Relaxed structures from a DFT study of Er on As's site in As2Se3 (C2/m)

They can include metastable forms and reference structures, such as a clean host or a free molecule. Learned potentials proposed many of the starting structures, and made any amorphous part.

A periodic cell (19 As, 1 Er and 30 Se atoms), relaxed in r2SCAN+rVV10 with forces of up to 0.12 eV/Å left:
50
Lattice="-0.8078 0 9.4708 6.8407 -9.333 0.0162 6.8407 9.333 0.0162" pbc="T T T"
Se 5.096 -5.51 0.323
Se 5.094 5.518 0.323
Se 4.96 -1.819 0.373
Se 11.975 0.002 0.386
Se 4.96 1.828 0.373
As 9.549 -3.795 1.273
As 9.686 0.003 1.34
As 9.551 3.803 1.274
As 2.59 -1.8 1.487
As 2.59 1.809 1.486
Se 7.107 -3.636 2.627
Se 7.11 3.645 2.628
Se 7.143 0.003 2.659
Se 6.99 -7.36 2.757
Se 6.99 7.369 2.761
Se 3.38 -3.732 3.202
Se 3.299 0.004 3.183
Se 3.38 3.739 3.2
Se 10.332 -1.868 3.264
Se 10.331 1.872 3.266
As 7.933 -5.529 4.04
As 8.057 -1.837 4.046
As 8.056 1.843 4.047
As 7.933 5.536 4.043
Er 0.97 0.006 4.68
As 11.438 0.003 5.192
As 4.909 -5.562 5.359
As 4.807 -1.845 5.384
As 4.807 1.85 5.386
As 4.91 5.568 5.362
Se 2.512 -1.893 6.216
Se 2.513 1.9 6.217
Se 9.552 -3.681 6.315
Se 9.552 3.687 6.317
Se 9.385 0.003 6.391
Se 5.923 -7.548 6.538
Se 5.922 7.554 6.539
Se 5.826 -3.639 6.729
Se 5.756 0.002 6.725
Se 5.828 3.645 6.731
As 3.364 -3.737 8.235
As 10.284 -1.866 8.197
As 10.286 1.87 8.199
As 3.366 3.741 8.237
As 3.268 0.002 8.341
Se 8.004 -1.833 9.13
Se 8.006 1.838 9.131
Se 7.869 -5.525 9.176
Se 0.932 0.001 9.246
Se 7.869 5.528 9.176

A periodic cell (19 As, 1 Er and 30 Se atoms, charge -2), relaxed in r2SCAN+rVV10:
50
Lattice="-0.8078 0 9.4708 6.8407 -9.333 0.0162 6.8407 9.333 0.0162" pbc="T T T"
Se 5.188 -5.493 0.199
Se 12.079 0.007 0.233
Se 5.188 5.497 0.204
Se 4.956 -1.795 0.351
Se 4.957 1.801 0.353
As 9.641 0.001 1.135
As 9.534 -3.808 1.233
As 9.529 3.811 1.235
As 2.55 -1.802 1.529
As 2.552 1.809 1.521
Se 7.001 -7.299 2.841
Se 7.173 -3.592 2.767
Se 7.132 0.001 2.782
Se 7.175 3.598 2.774
Se 7.002 7.306 2.851
Se 3.465 -3.741 3.17
Se 3.461 3.752 3.164
Se 10.413 -1.895 3.344
Se 3.16 0.004 3.256
Se 10.412 1.894 3.343
As 8.063 -5.568 4.191
As 7.991 -1.823 4.197
As 7.994 1.827 4.199
As 8.07 5.576 4.202
As 11.195 0.002 4.669
Er 0.733 0.009 4.819
As 5.035 -5.578 5.322
As 4.74 -1.826 5.263
As 4.743 1.834 5.271
As 5.041 5.582 5.328
Se 2.425 -1.908 6.17
Se 2.426 1.916 6.17
Se 9.603 -3.715 6.322
Se 9.469 0.001 6.346
Se 9.602 3.721 6.315
Se 6.037 -7.342 6.63
Se 6.038 7.351 6.629
Se 5.782 -3.55 6.685
Se 5.647 0.001 6.68
Se 5.791 3.555 6.693
As 10.492 -1.875 8.076
As 10.498 1.877 8.078
As 3.409 -3.775 8.158
As 3.413 3.78 8.155
As 3.269 0.002 8.382
Se 8.029 -1.793 9.118
Se 8.028 1.799 9.125
Se 7.822 -5.454 9.227
Se 7.818 5.452 9.228
Se 0.866 0.002 9.336

A periodic cell (19 As, 1 Er and 30 Se atoms), relaxed in r2SCAN+rVV10 with forces of up to 0.12 eV/Å left:
50
Lattice="-0.8078 0 9.4708 6.8407 -9.333 0.0162 6.8407 9.333 0.0162" pbc="T T T"
Se 5.016 -5.669 0.319
Se 5.016 5.642 0.311
Se 5.134 -1.988 0.414
Se 11.837 -0.012 0.35
Se 5.131 1.967 0.41
As 9.507 -3.713 1.3
As 2.765 -1.867 1.319
As 9.52 -0.009 1.281
As 2.768 1.835 1.317
As 9.515 3.703 1.311
Se 7.046 -3.805 2.681
Se 7.005 -0.012 2.663
Se 7.041 3.772 2.683
Se 7.124 -7.475 2.774
Se 7.119 7.446 2.766
Se 3.449 -3.804 3.245
Se 10.211 -1.867 3.196
Se 10.213 1.841 3.191
Se 3.483 -0.018 3.254
Se 3.458 3.769 3.264
As 7.963 -1.887 4.017
As 7.965 1.858 4.021
As 8.062 -5.612 4.146
As 1.228 -0.018 4.107
As 8.059 5.582 4.137
As 4.787 -1.946 5.321
As 4.745 1.936 5.288
As 4.819 -5.628 5.409
As 11.699 -0.011 5.434
As 4.799 5.604 5.394
Se 9.436 -3.719 6.345
Se 2.568 -1.934 6.263
Se 9.449 -0.012 6.272
Se 2.545 1.902 6.263
Se 9.449 3.697 6.344
Se 5.852 -0.006 6.546
Se 5.834 -3.759 6.718
Se 5.818 3.73 6.688
Se 5.807 -7.499 6.794
Se 5.798 7.47 6.79
Er 3.513 -0.013 8.098
As 3.413 -3.804 8.23
As 10.184 -1.864 8.157
As 10.179 1.837 8.157
As 3.405 3.781 8.222
Se 7.843 1.856 9.144
Se 7.907 -5.651 9.185
Se 7.842 -1.894 9.152
Se 7.912 5.625 9.179
Se 1.002 -0.013 9.321

A periodic cell (19 As, 1 Er and 30 Se atoms, charge +2), relaxed in r2SCAN+rVV10 with forces of up to 0.13 eV/Å left:
50
Lattice="-0.8078 0 9.4708 6.8407 -9.333 0.0162 6.8407 9.333 0.0162" pbc="T T T"
Se 5.072 -5.537 0.352
Se 5.073 5.537 0.355
Se 5.085 -1.226 0.536
Se 11.923 0.001 0.482
Se 5.088 1.221 0.534
As 2.572 -1.747 1.338
As 2.571 1.749 1.334
As 9.562 -3.741 1.369
As 9.586 0 1.38
As 9.559 3.739 1.364
Se 7.08 -3.646 2.621
Se 7.078 3.642 2.617
Se 7.005 -7.384 2.687
Se 7.003 7.382 2.689
Se 7.107 -0.003 2.856
Se 3.431 -3.764 3.16
Se 3.199 -0.001 3.215
Se 3.431 3.758 3.158
Se 10.316 -1.883 3.337
Se 10.314 1.877 3.333
As 8.019 -5.537 4.029
As 8.018 5.532 4.027
As 8.055 -1.889 4.117
As 0.977 -0.003 4.081
As 8.054 1.886 4.114
As 4.761 -1.963 5.247
As 4.77 1.956 5.256
As 4.929 -5.62 5.397
As 11.754 0 5.418
As 4.932 5.617 5.399
Se 2.453 -2.008 6.048
Se 2.461 2.004 6.054
Se 9.558 -0.002 6.417
Se 9.532 -3.76 6.462
Se 9.53 3.756 6.459
Se 5.664 -0.005 6.589
Se 5.931 -7.448 6.737
Se 5.854 -3.678 6.656
Se 5.857 3.676 6.664
Se 5.934 7.446 6.734
Er 3.099 -0.005 7.767
As 3.32 -3.926 8.171
As 3.324 3.922 8.172
As 10.294 -1.799 8.283
As 10.294 1.796 8.281
Se 7.88 -5.507 9.158
Se 7.973 -1.803 9.195
Se 7.971 1.796 9.197
Se 7.877 5.501 9.157
Se 0.751 -0.003 9.294

A periodic cell (19 As, 1 Er and 30 Se atoms, charge -2), relaxed in r2SCAN+rVV10 with forces of up to 0.13 eV/Å left:
50
Lattice="-0.8078 0 9.4708 6.8407 -9.333 0.0162 6.8407 9.333 0.0162" pbc="T T T"
Se 4.942 -5.708 0.336
Se 5.14 -2.041 0.39
Se 11.704 -0.044 0.389
Se 5.132 1.928 0.359
Se 4.885 5.656 0.354
As 2.787 -1.864 1.231
As 9.362 -0.025 1.307
As 2.82 1.742 1.281
As 9.397 -3.781 1.354
As 9.48 3.794 1.383
Se 6.936 -3.84 2.722
Se 6.937 0.012 2.73
Se 7.04 3.799 2.736
Se 7.146 -7.507 2.761
Se 7.147 7.47 2.792
Se 10.071 -1.876 3.138
Se 10.19 1.835 3.132
Se 3.4 3.834 3.131
Se 3.476 -3.812 3.163
Se 3.549 -0.026 3.178
As 7.809 -1.891 4.04
As 7.983 1.886 4.039
As 8.037 -5.628 4.102
As 1.321 -0.03 4.076
As 8.126 5.636 4.137
As 4.916 2.217 5.298
As 11.652 -0.053 5.428
As 4.773 5.752 5.422
As 4.878 -5.766 5.45
As 5.23 -1.991 5.93
Se 2.8 -1.972 6.143
Se 9.383 -0.022 6.201
Se 2.682 1.911 6.234
Se 9.366 -3.713 6.316
Se 9.44 3.653 6.303
Se 6.058 0.545 6.517
Se 5.831 3.991 6.717
Se 5.801 -7.633 6.769
Se 5.772 7.511 6.807
Se 5.852 -4.169 6.96
Er 3.775 -0.121 7.926
As 3.391 -3.876 8.2
As 10.031 -1.87 8.209
As 10.039 1.791 8.21
As 3.317 3.758 8.206
Se 7.872 -5.728 9.141
Se 7.727 -1.863 9.103
Se 1.203 -0.041 9.149
Se 7.766 1.887 9.134
Se 7.865 5.627 9.158

A periodic cell (19 As, 1 Er and 30 Se atoms, charge -2), relaxed in r2SCAN+rVV10 with forces of up to 0.14 eV/Å left:
50
Lattice="-0.8078 0 9.4708 6.8407 -9.333 0.0162 6.8407 9.333 0.0162" pbc="T T T"
Se 4.988 5.669 0.236
Se 5.03 -5.619 0.281
Se 5.106 -1.927 0.316
Se 11.841 0.001 0.314
Se 5.088 1.976 0.29
As 9.487 -3.664 1.209
As 2.719 -1.878 1.244
As 2.769 1.886 1.341
As 9.579 0.153 1.435
As 9.596 3.575 1.456
Se 6.934 0.029 2.603
Se 6.959 3.815 2.586
Se 7.079 -3.726 2.721
Se 7.163 7.48 2.829
Se 7.227 -7.431 2.895
Se 10.315 1.866 3.054
Se 10.241 -1.786 3.23
Se 3.61 0.034 3.223
Se 3.488 -3.825 3.253
Se 3.583 3.778 3.287
As 7.958 -1.823 3.99
As 7.247 1.929 4.122
As 8.062 5.579 4.096
As 1.404 0.055 4.21
As 8.221 -5.612 4.295
As 4.852 1.943 4.981
As 4.783 -1.926 5.269
As 4.783 5.644 5.338
As 4.713 -5.613 5.395
As 11.591 0.011 5.429
Se 2.531 -1.912 6.166
Se 9.399 -3.672 6.255
Se 9.356 0.044 6.312
Se 2.225 1.922 6.38
Se 9.347 3.706 6.373
Se 5.784 -0.001 6.511
Se 5.799 -3.772 6.648
Se 5.734 3.732 6.604
Se 5.783 7.52 6.732
Se 5.691 -7.471 6.786
Er 3.368 0.029 8.002
As 3.29 3.712 8.042
As 10.12 1.844 8.119
As 3.358 -3.816 8.243
As 10.157 -1.817 8.207
Se 7.83 -1.939 9.123
Se 7.886 5.731 9.148
Se 7.854 -5.611 9.229
Se 7.817 1.878 9.196
Se 0.961 0.03 9.372

A periodic cell (39 As, 1 Er and 60 Se atoms), relaxed in r2SCAN+rVV10:
100
Lattice="-13.6814 0 -0.0324 -6.0329 9.333 -9.487 -6.0329 -9.333 -9.487" pbc="T T T"
Se -13.879 -0.001 -18.664
As -16.211 0.003 -17.688
Se -18.668 0 -16.257
Se -11.829 -1.864 -16.235
Se -11.829 1.864 -16.235
Se -15.422 -1.857 -15.82
Se -22.265 0 -15.839
Se -15.425 1.859 -15.821
As -10.841 -3.756 -14.878
As -17.654 -1.864 -14.888
As -10.819 0 -14.863
As -17.657 1.863 -14.889
As -10.844 3.755 -14.878
As -20.959 -1.93 -13.726
As -20.964 1.934 -13.735
As -14.086 -3.735 -13.615
As -14.044 0 -13.588
As -14.087 3.733 -13.613
Se -9.492 -5.616 -12.665
Se -16.316 -3.719 -12.668
Se -9.485 -1.914 -12.727
Se -16.292 -0.001 -12.689
Se -9.483 1.909 -12.728
Se -16.318 3.716 -12.666
Se -9.498 5.615 -12.663
Se -19.867 0.001 -12.426
Se -19.92 -3.747 -12.314
Se -19.922 3.748 -12.32
Se -13.087 -5.598 -12.244
Se -13.07 -1.868 -12.215
Se -13.07 1.866 -12.216
Se -13.087 5.595 -12.243
Er -8.569 -0.002 -10.889
As -8.728 -7.48 -10.808
As -15.548 -5.597 -10.817
As -15.537 -1.865 -10.816
As -15.538 1.861 -10.816
As -8.677 3.777 -10.752
As -15.547 5.59 -10.817
As -8.73 7.475 -10.809
As -8.676 -3.781 -10.75
Se -17.889 -5.603 -9.851
Se -17.892 -1.87 -9.869
Se -17.891 1.868 -9.869
Se -17.889 5.602 -9.852
Se -11.06 -7.462 -9.813
Se -11.027 -3.727 -9.817
Se -11.026 3.727 -9.815
Se -11.061 7.462 -9.811
Se -11.103 0.001 -9.719
Se -14.682 -7.467 -9.187
Se -7.836 -5.636 -9.175
Se -14.686 -3.731 -9.179
Se -14.7 -0.001 -9.154
Se -14.686 3.729 -9.179
Se -7.837 5.634 -9.179
Se -14.682 7.464 -9.187
Se -7.796 -1.976 -9.092
Se -7.795 1.974 -9.093
As -17.022 -7.461 -8.22
As -10.178 -5.6 -8.163
As -17.034 -3.712 -8.231
As -10.163 -1.842 -8.197
As -17.032 0.002 -8.223
As -10.165 1.845 -8.195
As -17.033 3.716 -8.229
As -10.178 5.605 -8.162
As -17.022 7.461 -8.22
Se -12.625 -5.601 -6.769
Se -5.809 -3.743 -6.761
Se -5.81 3.743 -6.761
Se -12.622 5.602 -6.768
Se -12.631 -1.876 -6.728
Se -5.835 0 -6.747
Se -12.631 1.879 -6.726
Se -16.265 -1.858 -6.36
Se -16.263 1.857 -6.36
Se -16.244 -5.581 -6.344
Se -9.406 -3.759 -6.269
Se -9.385 0 -6.311
Se -9.404 3.759 -6.268
Se -16.242 5.58 -6.349
As -11.636 -3.738 -5.356
As -4.819 -1.863 -5.386
As -11.627 0.001 -5.377
As -4.816 1.862 -5.386
As -11.633 3.739 -5.354
As -14.92 -3.709 -4.156
As -14.912 3.708 -4.154
As -8.064 -1.873 -4.131
As -14.911 0 -4.143
As -8.064 1.871 -4.131
Se -10.297 -1.872 -3.189
Se -3.477 -0.001 -3.194
Se -10.297 1.87 -3.189
Se -13.91 -1.857 -2.77
Se -7.063 -0.002 -2.755
Se -13.907 1.854 -2.769
As -9.512 -0.004 -1.329
Se -11.855 0 -0.347

A periodic cell (39 As, 1 Er and 60 Se atoms, charge -2), relaxed in r2SCAN+rVV10:
100
Lattice="-13.6814 0 -0.0324 -6.0329 9.333 -9.487 -6.0329 -9.333 -9.487" pbc="T T T"
Se -13.843 0.007 -18.72
As -16.121 0.114 -17.516
Se -18.682 -0.004 -16.254
Se -11.832 -1.85 -16.213
Se -11.759 1.868 -16.224
Se -22.238 -0.001 -15.866
Se -15.284 1.863 -15.943
Se -15.387 -1.809 -15.738
As -10.846 -3.747 -14.86
As -10.782 -0.005 -14.865
As -17.621 -1.848 -14.843
As -10.744 3.749 -14.791
As -18.17 1.879 -14.73
As -20.557 1.876 -13.876
As -20.963 -1.938 -13.746
As -14.101 -3.726 -13.62
As -14.081 0 -13.556
As -14.127 3.74 -13.586
Se -9.496 -1.888 -12.783
Se -9.545 5.608 -12.758
Se -9.528 -5.609 -12.689
Se -16.325 -3.701 -12.657
Se -16.317 0.017 -12.641
Se -9.712 1.908 -12.587
Se -16.35 3.707 -12.628
Se -19.866 -0.039 -12.387
Se -13.099 -5.59 -12.269
Se -19.939 -3.748 -12.328
Se -19.964 3.729 -12.327
Se -13.095 5.586 -12.253
Se -13.073 -1.847 -12.22
Se -13.149 1.871 -12.132
As -8.862 3.584 -10.994
Er -8.659 0.03 -10.912
As -8.742 -7.48 -10.808
As -15.525 -5.595 -10.783
As -15.556 -1.847 -10.8
As -15.533 1.861 -10.82
As -15.571 5.576 -10.809
As -8.728 -3.782 -10.728
As -8.714 7.459 -10.725
Se -17.894 -1.876 -9.851
Se -17.898 5.614 -9.861
Se -17.878 -5.594 -9.829
Se -11.052 -3.651 -9.82
Se -17.938 1.871 -9.833
Se -11.055 7.394 -9.802
Se -11.035 -7.464 -9.734
Se -11.1 3.726 -9.713
Se -11.137 0.005 -9.632
Se -14.657 -7.464 -9.194
Se -7.798 -5.625 -9.237
Se -14.674 -3.719 -9.161
Se -7.831 1.993 -9.162
Se -14.71 3.735 -9.155
Se -7.842 5.688 -9.19
Se -14.682 7.457 -9.174
Se -7.815 -1.972 -9.139
Se -14.715 0.009 -9.133
As -17.037 -7.468 -8.191
As -17.017 -3.727 -8.188
As -10.198 -1.879 -8.235
As -17.061 0.025 -8.22
As -10.152 1.87 -8.152
As -17.066 3.704 -8.227
As -10.152 5.632 -8.245
As -17.007 7.474 -8.21
As -10.075 -5.742 -8.002
Se -12.632 -5.579 -6.766
Se -5.776 -3.745 -6.705
Se -12.595 -1.887 -6.679
Se -5.838 0.014 -6.723
Se -12.607 1.895 -6.669
Se -5.831 3.752 -6.734
Se -12.61 5.626 -6.7
Se -16.191 -5.596 -6.353
Se -16.275 1.872 -6.378
Se -16.253 -1.843 -6.345
Se -16.248 5.587 -6.341
Se -9.359 -3.791 -6.201
Se -9.354 0.004 -6.24
Se -9.359 3.759 -6.198
As -4.807 -1.862 -5.355
As -4.813 1.864 -5.353
As -11.594 -3.748 -5.312
As -11.588 0.01 -5.325
As -11.599 3.768 -5.313
As -14.962 -3.728 -4.215
As -14.948 -0.008 -4.162
As -8.117 1.884 -4.179
As -14.94 3.713 -4.161
As -8.08 -1.869 -4.141
Se -10.31 -1.874 -3.184
Se -3.507 0.018 -3.231
Se -10.315 1.873 -3.151
Se -13.935 -1.877 -2.816
Se -7.079 -0.001 -2.779
Se -13.922 1.854 -2.797
As -9.49 0.012 -1.32
Se -11.848 0.008 -0.344

A periodic cell (19 As, 1 Er and 30 Se atoms), relaxed in HSE06:
50
Lattice="-0.8078 0 9.4708 6.8407 -9.333 0.0162 6.8407 9.333 0.0162" pbc="T T T"
Se 4.995 -5.668 0.308
Se 11.816 -0.012 0.345
Se 4.998 5.643 0.296
Se 5.108 -2.005 0.406
Se 5.107 1.981 0.402
As 9.53 -3.701 1.317
As 2.774 -1.875 1.328
As 9.535 -0.006 1.289
As 2.778 1.845 1.329
As 9.534 3.692 1.328
Se 7.068 -3.778 2.686
Se 7.024 -0.012 2.674
Se 7.06 3.747 2.688
Se 7.142 -7.467 2.795
Se 7.139 7.438 2.789
Se 3.45 -3.824 3.249
Se 10.222 -1.857 3.195
Se 3.494 -0.017 3.241
Se 10.222 1.833 3.189
Se 3.46 3.787 3.274
As 7.984 -1.876 4.009
As 7.984 1.849 4.011
As 8.073 -5.594 4.136
As 1.255 -0.016 4.102
As 8.069 5.563 4.127
As 4.768 -1.958 5.295
As 4.736 1.945 5.265
As 4.801 -5.636 5.411
As 4.783 5.61 5.397
As 11.682 -0.011 5.45
Se 2.565 -1.942 6.239
Se 2.548 1.909 6.239
Se 9.444 -0.011 6.29
Se 9.428 -3.709 6.352
Se 9.441 3.686 6.351
Se 5.817 -0.014 6.514
Se 5.802 -3.76 6.689
Se 5.789 3.733 6.663
Se 5.792 -7.495 6.778
Se 5.782 7.469 6.775
Er 3.483 -0.015 8.066
As 3.397 -3.813 8.235
As 10.173 -1.857 8.159
As 10.166 1.831 8.16
As 3.392 3.788 8.229
Se 7.932 -5.642 9.211
Se 7.871 -1.894 9.175
Se 7.872 1.856 9.167
Se 7.932 5.616 9.207
Se 1.021 -0.011 9.361

A periodic cell (19 As, 1 Er and 30 Se atoms, charge -2), relaxed in HSE06:
50
Lattice="-0.8078 0 9.4708 6.8407 -9.333 0.0162 6.8407 9.333 0.0162" pbc="T T T"
Se 4.971 -5.614 0.299
Se 5.109 -1.961 0.345
Se 11.795 0.027 0.317
Se 5.103 2 0.252
Se 5.038 5.736 0.29
As 9.594 -3.678 1.19
As 2.772 -1.89 1.232
As 2.822 1.878 1.305
As 9.588 3.566 1.436
As 9.581 0.152 1.451
Se 6.929 0.016 2.638
Se 6.94 3.842 2.628
Se 7.259 -7.415 2.846
Se 7.125 -3.754 2.781
Se 7.176 7.518 2.829
Se 10.293 1.881 3.026
Se 3.631 0.015 3.212
Se 3.444 -3.849 3.261
Se 10.229 -1.733 3.281
Se 3.613 3.784 3.309
As 7.969 -1.812 4.024
As 1.4 0.03 4.112
As 7.186 1.934 4.134
As 8.056 5.583 4.109
As 8.225 -5.572 4.238
As 4.805 1.957 4.948
As 4.797 -1.953 5.245
As 4.751 5.659 5.316
As 4.681 -5.625 5.421
As 11.551 0.023 5.449
Se 2.574 -1.91 6.143
Se 9.393 -3.658 6.239
Se 9.333 0.054 6.344
Se 9.321 3.731 6.401
Se 5.797 -0.042 6.452
Se 2.201 1.938 6.468
Se 5.692 3.734 6.549
Se 5.78 -3.799 6.637
Se 5.751 7.534 6.712
Se 5.643 -7.459 6.803
As 3.233 3.618 7.917
Er 3.453 0.003 7.994
As 10.051 1.826 8.092
As 3.348 -3.825 8.263
As 10.192 -1.842 8.283
Se 7.87 -1.993 9.15
Se 7.901 5.781 9.131
Se 7.807 1.873 9.209
Se 7.902 -5.604 9.275
Se 1.03 0.029 9.39

A periodic cell (19 As, 1 Er and 30 Se atoms, charge +2), relaxed in HSE06 with forces of up to 0.13 eV/Å left:
50
Lattice="-0.8078 0 9.4708 6.8407 -9.333 0.0162 6.8407 9.333 0.0162" pbc="T T T"
Se 5.055 -5.553 0.341
Se 5.056 5.553 0.344
Se 5.065 -1.207 0.543
Se 11.902 0 0.464
Se 5.067 1.204 0.541
As 9.572 -3.742 1.381
As 2.591 -1.736 1.359
As 9.588 0 1.378
As 2.589 1.739 1.355
As 9.569 3.74 1.376
Se 7.106 -3.651 2.624
Se 7.105 3.647 2.622
Se 7.041 -7.395 2.716
Se 7.04 7.393 2.718
Se 7.131 -0.002 2.842
Se 3.426 -3.775 3.173
Se 3.196 -0.001 3.211
Se 3.426 3.769 3.17
Se 10.309 -1.88 3.323
Se 10.309 1.873 3.32
As 8.025 -5.534 4.032
As 8.024 5.529 4.031
As 8.064 -1.891 4.1
As 1 -0.003 4.118
As 8.065 1.887 4.098
As 4.75 -1.957 5.242
As 4.758 1.951 5.251
As 4.9 -5.627 5.39
As 11.739 -0.001 5.427
As 4.904 5.623 5.394
Se 2.457 -2.014 6.022
Se 2.464 2.012 6.025
Se 9.557 -0.003 6.419
Se 9.527 -3.763 6.467
Se 9.525 3.759 6.464
Se 5.839 -3.689 6.606
Se 5.656 -0.005 6.574
Se 5.842 3.686 6.614
Se 5.913 -7.451 6.708
Se 5.916 7.448 6.707
Er 3.083 -0.003 7.758
As 3.31 -3.957 8.178
As 3.313 3.953 8.18
As 10.277 -1.787 8.288
As 10.277 1.782 8.286
Se 7.907 -5.499 9.178
Se 7.992 -1.799 9.208
Se 7.991 1.792 9.21
Se 7.905 5.492 9.177
Se 0.758 -0.003 9.344

A periodic cell (19 As, 1 Er and 30 Se atoms), relaxed in DD-RSH-CAM:
50
Lattice="-0.8078 0 9.4708 6.8407 -9.333 0.0162 6.8407 9.333 0.0162" pbc="T T T"
Se 5.001 -5.671 0.304
Se 11.821 -0.013 0.342
Se 5.004 5.645 0.292
Se 5.118 -2.01 0.415
Se 5.117 1.985 0.411
As 9.525 -3.702 1.315
As 2.769 -1.88 1.336
As 9.53 -0.006 1.292
As 2.773 1.85 1.337
As 9.528 3.692 1.327
Se 7.07 -3.78 2.682
Se 7.028 -0.012 2.67
Se 7.061 3.749 2.685
Se 7.146 -7.467 2.797
Se 7.143 7.438 2.791
Se 10.228 -1.859 3.2
Se 3.503 -0.017 3.247
Se 10.229 1.835 3.195
Se 3.459 -3.824 3.252
Se 3.469 3.789 3.276
As 7.984 -1.877 4.016
As 7.985 1.85 4.018
As 8.076 -5.594 4.148
As 1.258 -0.016 4.114
As 8.072 5.563 4.139
As 4.732 1.944 5.25
As 4.764 -1.957 5.28
As 4.798 -5.633 5.4
As 11.681 -0.011 5.438
As 4.779 5.607 5.385
Se 2.555 -1.942 6.233
Se 2.537 1.909 6.233
Se 9.421 -3.711 6.348
Se 9.439 -0.011 6.282
Se 9.434 3.688 6.347
Se 5.82 -0.013 6.502
Se 5.797 -3.758 6.692
Se 5.782 3.731 6.666
Se 5.786 -7.494 6.777
Se 5.777 7.468 6.774
Er 3.489 -0.014 8.075
As 3.402 -3.811 8.232
As 10.178 -1.856 8.156
As 10.171 1.831 8.158
As 3.398 3.787 8.225
Se 7.927 -5.644 9.212
Se 7.865 -1.892 9.177
Se 7.865 1.855 9.17
Se 7.927 5.618 9.208
Se 1.019 -0.011 9.368

A periodic cell (19 As, 1 Er and 30 Se atoms, charge -2), relaxed in DD-RSH-CAM:
50
Lattice="-0.8078 0 9.4708 6.8407 -9.333 0.0162 6.8407 9.333 0.0162" pbc="T T T"
Se 4.976 -5.624 0.283
Se 11.803 0.027 0.301
Se 5.112 2.011 0.26
Se 5.034 5.729 0.262
Se 5.126 -1.974 0.351
As 9.578 -3.671 1.202
As 2.776 -1.889 1.252
As 2.804 1.887 1.308
As 9.567 0.153 1.446
As 9.571 3.565 1.437
Se 6.945 0.011 2.633
Se 6.949 3.844 2.618
Se 7.128 -3.751 2.77
Se 7.194 7.517 2.835
Se 7.268 -7.42 2.86
Se 10.288 1.878 3.039
Se 3.652 0.018 3.225
Se 3.466 -3.844 3.266
Se 10.25 -1.742 3.273
Se 3.623 3.781 3.315
As 7.985 -1.823 4.032
As 1.419 0.036 4.144
As 7.194 1.934 4.129
As 8.068 5.584 4.118
As 8.231 -5.579 4.262
As 4.792 1.944 4.94
As 4.785 -1.949 5.232
As 4.737 5.658 5.303
As 4.663 -5.62 5.406
As 11.537 0.013 5.432
Se 2.554 -1.913 6.141
Se 9.375 -3.665 6.239
Se 9.317 0.05 6.332
Se 5.813 -0.045 6.442
Se 9.301 3.732 6.397
Se 2.189 1.937 6.452
Se 5.77 -3.798 6.631
Se 5.676 3.737 6.557
Se 5.742 7.535 6.714
Se 5.628 -7.462 6.797
As 3.261 3.64 7.94
Er 3.46 0.006 8
As 10.076 1.833 8.094
As 3.354 -3.823 8.249
As 10.188 -1.828 8.251
Se 7.902 5.776 9.149
Se 7.861 -1.98 9.158
Se 7.8 1.871 9.223
Se 7.893 -5.604 9.28
Se 1.024 0.027 9.393

A periodic cell (19 As, 1 Er and 30 Se atoms, charge +2), relaxed in DD-RSH-CAM with forces of up to 0.14 eV/Å left:
50
Lattice="-0.8078 0 9.4708 6.8407 -9.333 0.0162 6.8407 9.333 0.0162" pbc="T T T"
Se 5.058 -5.549 0.336
Se 5.06 5.548 0.34
Se 11.916 0 0.464
Se 5.07 -1.206 0.567
Se 5.072 1.201 0.565
As 9.57 -3.737 1.378
As 2.586 -1.744 1.375
As 9.597 0 1.385
As 2.585 1.747 1.372
As 9.566 3.735 1.374
Se 7.109 -3.649 2.62
Se 7.108 3.645 2.616
Se 7.038 -7.387 2.703
Se 7.037 7.385 2.705
Se 7.128 -0.003 2.844
Se 3.427 -3.777 3.168
Se 3.21 -0.001 3.225
Se 3.427 3.771 3.165
Se 10.328 -1.886 3.334
Se 10.327 1.88 3.332
As 8.024 -5.535 4.036
As 8.022 5.529 4.035
As 8.071 -1.892 4.111
As 1.001 -0.003 4.107
As 8.07 1.888 4.108
As 4.75 -1.968 5.219
As 4.758 1.962 5.229
As 4.898 -5.619 5.383
As 11.736 -0.001 5.422
As 4.902 5.616 5.386
Se 2.449 -2.029 6.013
Se 2.456 2.027 6.017
Se 9.548 -0.002 6.418
Se 9.522 -3.762 6.462
Se 9.52 3.759 6.459
Se 5.833 -3.683 6.623
Se 5.622 -0.005 6.564
Se 5.837 3.68 6.631
Se 5.907 -7.443 6.713
Se 5.911 7.44 6.711
Er 3.087 -0.004 7.755
As 3.315 -3.945 8.163
As 3.318 3.941 8.165
As 10.288 -1.795 8.281
As 10.288 1.791 8.278
Se 7.901 -5.504 9.185
Se 7.991 -1.8 9.207
Se 7.99 1.794 9.209
Se 7.898 5.497 9.184
Se 0.748 -0.002 9.357

A periodic cell (20 As and 30 Se atoms), relaxed in HSE06 with forces of up to 0.16 eV/Å left:
50
Lattice="-0.8078 0 9.4708 6.8407 -9.333 0.0162 6.8407 9.333 0.0162" pbc="T T T"
Se 4.986 1.861 0.239
Se 4.973 -5.586 0.283
Se 4.986 -1.852 0.262
Se 11.819 -0.006 0.305
Se 4.993 5.586 0.263
As 9.546 -3.716 1.322
As 2.689 -1.868 1.294
As 9.548 0.004 1.294
As 2.678 1.864 1.289
As 9.551 3.74 1.315
Se 7.111 -7.462 2.716
Se 7.095 -3.727 2.699
Se 7.071 0.014 2.71
Se 7.076 3.721 2.711
Se 7.086 7.458 2.706
Se 3.424 -3.759 3.168
Se 10.263 -1.843 3.19
Se 3.449 -0.012 3.207
Se 10.259 1.865 3.183
Se 3.452 3.741 3.222
As 8.03 -1.854 4.04
As 1.224 -0.01 4.043
As 8.039 5.589 4.046
As 8.065 -5.589 4.064
As 8.052 1.868 4.051
As 4.806 -5.609 5.405
As 4.769 -1.873 5.399
As 11.656 0.007 5.439
As 4.7 1.869 5.366
As 4.77 5.599 5.398
Se 9.396 -3.712 6.304
Se 2.55 -1.895 6.268
Se 9.429 0.005 6.298
Se 2.507 1.873 6.279
Se 9.424 3.719 6.3
Se 5.713 0.007 6.724
Se 5.719 3.722 6.714
Se 5.788 -7.461 6.751
Se 5.753 -3.74 6.751
Se 5.76 7.465 6.753
As 3.317 0.006 8.144
As 3.312 -3.721 8.156
As 10.165 -1.878 8.169
As 10.139 1.867 8.161
As 3.306 3.734 8.154
Se 7.854 -5.611 9.22
Se 7.876 -1.887 9.193
Se 1.01 0.013 9.213
Se 7.873 1.865 9.153
Se 7.868 5.616 9.189
